| compound | symmetry | case | theory | remark | cell volume per atom [Å³ per atom] | experiment |
|---|---|---|---|---|---|---|
| trigonal MgCdSTe | P3m1 | +0.5% uniaxial strain parallel to [0001] | PBEsol+D3(BJ) | - | 28.0 | - |
| KSnFI2 | P21/m | +3% biaxial strain in the (001) plane | SevenNet-l3i5+D3(BJ) (machine-learned potential) | doubtful: it relaxed to a cell whose proportions differ from the given one's by over 8% | 32.2 | - |
| alpha-TiPt | - | biaxially strained by +1% in the (001) plane | MACE-MPA-0 (machine-learned potential) | - | 15.8 | unstrained TiPt (Pm-3m): volume 16.26 Å³/atom (diffraction) |
| orthorhombic SbF3 (antimony(III) fluoride) | Ama2 | P = 0.5 GPa | HSE06+D3 | - | 16.1 | SbF3 (Ama2) at ambient pressure: volume 16.76 Å³/atom (diffraction) |
| monoclinic Ta4GeSn3 | Cm | - | HSE06 | - | 19.4 | - |
| anti-ThCr2Si2-type Er2BiO2 | I4/mmm | - | SevenNet-l3i5 (machine-learned potential) | - | 20.0 | - |
| tetragonal MnCu8 | I4/mmm | - | PBEsol | not the ground state | 11.6 | - |
| rhombohedral PtF3 (platinum trifluoride) | R-3c | - | HSE06 | doubtful: it relaxed to a cell whose proportions differ from the given one's by over 8% | 15.5 | - |
| orthorhombic HgPb3S2Se2 | Pmm2 | - | PET-OMAD-S (machine-learned potential) | - | 25.6 | - |
| In4PAsSb2 | Cm | - | r2SCAN | - | 31.1 | - |
| Al4P2AsSb | I-4 | - | LDA | - | 22.5 | - |
| tetragonal SrTaNO2 | I4cm | - | HSE06 | - | 13.1 | - |